Q: What does PBE give for a freestanding sheet of GeBiSbTe₄ (remark: doubtful)?
A: The EA is 4.2 eV.

Q: What does SevenNet-0 (machine-learned potential) give for rock-salt RbCl?
A: The aggregate compressional wave velocity V_P is 2.880 km/s, the S-wave velocity of the polycrystalline material is 1.645 km/s and the Debye temperature from elastic wave velocities is 162.2 K.
As measured, it has a longitudinal speed of sound of 3.09 km/s (B1, polycrystal), a transverse speed of sound of 1.65 km/s (298 K) and a Debye temperature of 168.9 K (from elastic constants, ultrasonic elastic constants at low temperature).